formula & symmetry & functional & result & lab value \\
\hline
AlAgTe$_{2}$ & I-42d, No. 122 & PET-OMat-S (machine-learned potential) & V/N 31.5 Å^3/atom & volume = 29.31 Å³/atom (diffraction) \\
Zn$_{2}$PbSe$_{2}$Te & P3m1, No. 156 & r2SCAN & heat of formation -0.56 eV atom⁻¹ & - \\